First-principles data

* Ti6O (P-31m, #162): r²SCAN (remark: without LO-TO splitting) maximum zone-center phonon frequency (no LO-TO splitting) 503 cm^-1
* CdZn4Se4Te (Imm2, #44): PET-OMat-S (machine-learned potential) (remark: without LO-TO splitting) maximum zone-center phonon frequency (no LO-TO splitting) 218 cm^-1
* SrRh2B2N (I4/mmm, #139), at a pressure of 5 GPa: PET-OMat-S (machine-learned potential) (remark: without LO-TO splitting) maximum zone-center phonon frequency (no LO-TO splitting) 1171 cm^-1
* CsAlSe3 (Cc, #9), biaxially strained by +1.6% in the (001) plane: PET-OMAD-S (machine-learned potential) (remark: without LO-TO splitting) maximum zone-center phonon frequency (no LO-TO splitting) 393 cm^-1
* SrPdPt2O6 (Cmmm, #65), biaxially strained by +3% in the (100) plane: PBEsol (remark: without LO-TO splitting) maximum zone-center phonon frequency (no LO-TO splitting) 658 cm^-1
* Co2Sn3 (P-3m1, #164): SevenNet-l3i5 (machine-learned potential) (remark: without LO-TO splitting) maximum zone-center phonon frequency (no LO-TO splitting) 155 cm^-1
* Cu2Ga2SeTe3 (C2, #5), biaxially strained by -2.4% in the (001) plane: HSE06 (remark: without LO-TO splitting) maximum zone-center phonon frequency (no LO-TO splitting) 238 cm^-1
* Rb2Zn2OSe2 (C2/m, #12), uniaxial strain ε = -2% along [100]: r²SCAN (remark: without LO-TO splitting) maximum zone-center phonon frequency (no LO-TO splitting) 677 cm^-1
* CsKCaBrI3 (Imm2), on the lattice of CsRbCaBrI3: HISS (remark: without LO-TO splitting) maximum zone-center phonon frequency (no LO-TO splitting) 214 cm^-1
* BiSeBr (P63mc, #186), biaxially strained by +0.75% in the (0001) plane: rVV10 (remark: without LO-TO splitting) maximum zone-center phonon frequency (no LO-TO splitting) 177 cm^-1 [experimental value: BiSeBr (Pnma): highest zone-centre phonon 180 cm⁻¹ (film, Raman)]
* Si2Br (R-3m, #166): r2SCAN+rVV10 (remark: without LO-TO splitting) maximum zone-center phonon frequency (no LO-TO splitting) 522 cm^-1
* CaSc2TiO6 (R3): PBEsol (remark: without LO-TO splitting) maximum zone-center phonon frequency (no LO-TO splitting) 671 cm^-1
* In2NSb (P3m1, #156): PET-OMat-S (machine-learned potential) (remark: without LO-TO splitting) maximum zone-center phonon frequency (no LO-TO splitting) 559 cm^-1
* CoIn2 (P4/mmm, #123): HSE06 (remark: without LO-TO splitting) maximum zone-center phonon frequency (no LO-TO splitting) 229 cm^-1
* PdAu2InSb2 (P-4m2): PBEsol (remark: without LO-TO splitting) maximum zone-center phonon frequency (no LO-TO splitting) 160 cm^-1
* Si2CGe (Fmm2, #42), uniaxial ε_[001] = -2.4%, ε_⊥ = 0: GFN1-xTB (tight binding) (remark: without LO-TO splitting) maximum zone-center phonon frequency (no LO-TO splitting) 621 cm^-1
* CsCl-type CoSi: PET-OMat-S (machine-learned potential) (remark: without LO-TO splitting) maximum zone-center phonon frequency (no LO-TO splitting) 265 cm^-1 [experimental value: CoSi (P213): highest zone-centre phonon 420 cm⁻¹ (single crystal, infrared reflectivity)]
* HIrSSe (R3m): PBEsol (remark: without LO-TO splitting) maximum zone-center phonon frequency (no LO-TO splitting) 2097 cm^-1
* Zr2Mg3Ge (Pmm2, #25): MACE-MPA-0 (machine-learned potential) (remark: without LO-TO splitting) maximum zone-center phonon frequency (no LO-TO splitting) 314 cm^-1
* HfTiMnPd (P4mm, #99): r²SCAN (remark: without LO-TO splitting) maximum zone-center phonon frequency (no LO-TO splitting) 306 cm^-1
* TiO2(B), uniaxial strain ε = +1% along [010]: PBEsol (remark: without LO-TO splitting) maximum zone-center phonon frequency (no LO-TO splitting) 833 cm^-1 [experimental value: TiO2 (C2/m): highest zone-centre phonon 857 cm⁻¹ (nanostructure, Raman spectroscopy)]
* wurtzite ZnO (P63mc, #186), ε_biax = -3% in the (10-10) plane, all other strains zero: HSE06 (remark: without LO-TO splitting) maximum zone-center phonon frequency (no LO-TO splitting) 587 cm^-1 [experimental value: ZnO (P63mc): highest zone-centre phonon 552 cm⁻¹ (the silent B1 mode, at 10 K, by inelastic neutron scattering, on a single crystal)]
* CdHg3STe3 (Amm2, #38), ε_biax = +1.6% in the (001) plane, all other strains zero: PBEsol (remark: without LO-TO splitting) maximum zone-center phonon frequency (no LO-TO splitting) 207 cm^-1
* MgNb2S6 (C2/m, #12): r²SCAN (remark: without LO-TO splitting) maximum zone-center phonon frequency (no LO-TO splitting) 500 cm^-1
* BaCdB2O5 (C2): SevenNet-0 (machine-learned potential) (remark: without LO-TO splitting) maximum zone-center phonon frequency (no LO-TO splitting) 1264 cm^-1
* RbMg4P3 (P4/mmm): PBEsol (remark: without LO-TO splitting) maximum zone-center phonon frequency (no LO-TO splitting) 358 cm^-1
* YCd2SbO6 (R3): PBEsol (remark: without LO-TO splitting) maximum zone-center phonon frequency (no LO-TO splitting) 687 cm^-1
* EuAg5 (F-43m, #216): PBEsol (remark: without LO-TO splitting) maximum zone-center phonon frequency (no LO-TO splitting) 246 cm^-1
* Sn3MgSe2Te2 (R3m, #160): PET-OMat-S (machine-learned potential) (remark: without LO-TO splitting) maximum zone-center phonon frequency (no LO-TO splitting) 204 cm^-1
* InGa4AlSb6 (P3m1, #156), uniaxial strain ε = -1.5% along [11-20]: SOGGA (remark: without LO-TO splitting) maximum zone-center phonon frequency (no LO-TO splitting) 323 cm^-1
* Zn3InGaSe6 (R3m): PBEsol (remark: without LO-TO splitting) maximum zone-center phonon frequency (no LO-TO splitting) 259 cm^-1
* SrCo2Sn2 (I4/mmm, #139): PBEsol (remark: without LO-TO splitting) maximum zone-center phonon frequency (no LO-TO splitting) 249 cm^-1